First-principles data

[r2SCAN+rVV10] Ba2GeTe2S2 (space group P21/m): volume = 32 Å³/atom
[r2SCAN meta-GGA] CaPdIn4 (space group Cmcm): volume = 24 Å³/atom
[r2SCAN meta-GGA] BaCuScSe3 (space group Cmcm): volume = 24 Å³/atom
[r2SCAN meta-GGA] YMg2In3 (space group Cmmm): volume = 24 Å³/atom
[r2SCAN+rVV10] Sc3P2 (space group Pnma): volume = 19 Å³/atom
[r2SCANh] DyO(NO3) (space group Aem2): volume = 13 Å³/atom
[r2SCAN meta-GGA] Sr2Zn2Al (space group Immm): volume = 26 Å³/atom
[r2SCAN meta-GGA] SrCa2CdO4 (space group R-3m): volume = 14 Å³/atom
[r2SCAN meta-GGA] Cu2ZnGeTe4 (space group I-4): volume = 27 Å³/atom
[r2SCAN meta-GGA] NaTaN2 (space group Fd-3m): volume = 11 Å³/atom
[r2SCAN meta-GGA] Li3Nb3TeO12 (space group R3): volume = 11 Å³/atom
[r2SCAN meta-GGA] La2AlTe (space group Cmcm): volume = 32 Å³/atom
[r2SCAN+rVV10] KCuZnTe2 (space group I-4m2): volume = 27 Å³/atom
[DFT (PBEsol)] padmaite (BiPdSe): volume = 22 Å³/atom
[rev-vdW-DF2] ZrSBr (space group Pmmn): volume = 24 Å³/atom
[r2SCAN meta-GGA] magnesium boron nitride (Mg3BN3) (space group P63cm): volume = 12 Å³/atom; vs measured: Mg3BN3 (P63/mmc): volume = 12.46 Å³/atom (diffraction)